Calculated properties

At the r²SCAN level, LiPt7 [Fm-3m] shows a lattice parameter a of 7.7973 Å. In the lab, it shows a = 7.725 Å (diffraction). At the HSE level, Mg and Si co-doped wurtzite Al₀.₇₅Sc₀.₂₅N (2.08% and 2.08% of cation sites, respectively) (fully relaxed Al₃₄Sc₁₂SiMgN₄₈ supercell, one special quasi-random structure) (remark: not checked against measurements) shows a lattice parameter a of 3.220 Å and a unit-cell parameter c of 5.006 Å. According to r²SCAN, GaN (wurtzite), Gd content 8.33% of cation sites ((0001) film, +1% biaxial strain, one Ga₄₄Gd₄N₄₈ SQS) (remark: not checked against measurements) has a lattice parameter a of 3.275 Å and a unit-cell parameter c of 5.199 Å. At the HSE level, w-Al₀.₆₇Sc₀.₃₃N with Ca at 6.25% of the metal sites and charge-balancing vacancies at 2.08% of the N sites (fully relaxed Al₂₉Sc₁₆Ca₃N₄₇ supercell, one special quasi-random structure) (remark: not checked against measurements) shows a lattice parameter a of 3.319 Å and a unit-cell parameter c of 4.968 Å.